First-principles data

1. spinel ZnGa2O4 (space group Fd-3m), on the r2SCAN structure: HISS calculated band gap 5.47 eV
2. InVO4 (space group Cmcm), on the r2SCAN structure: an optimally tuned hybrid with spin-orbit coupling calculated band gap 5.34 eV
3. β-Bi2Mo2O9: B3LYP calculated band gap 4.50 eV; vs lab value: band gap = 3.1 eV
4. Ba2CoWO6 (barium cobalt tungsten oxide) (space group Fm-3m, #225): HSEsol calculated band gap 2.66 eV; vs lab value: band gap = 2.46 eV (powder, diffuse reflectance)
5. tetragonal KN3 (space group I4/mcm, #140): r2SCANh calculated band gap 5.45 eV
6. AgSbO3 (space group Fd-3m), on the r2SCAN structure: an optimally tuned hybrid with spin-orbit coupling calculated band gap 3.73 eV; vs lab value: band gap = 2.3 eV (powder, spectroscopic ellipsometry)
7. MgCr2O4 (magnesium chromium oxide) (space group Cmcm, #63): MS2 calculated band gap 2.47 eV; vs lab value: MgCr2O4 (Fd-3m): optical gap = 1.95 eV (nanostructure, diffuse reflectance)
8. Ba3InS4Cl (space group I4/mcm, #140): r2SCANh calculated band gap 3.94 eV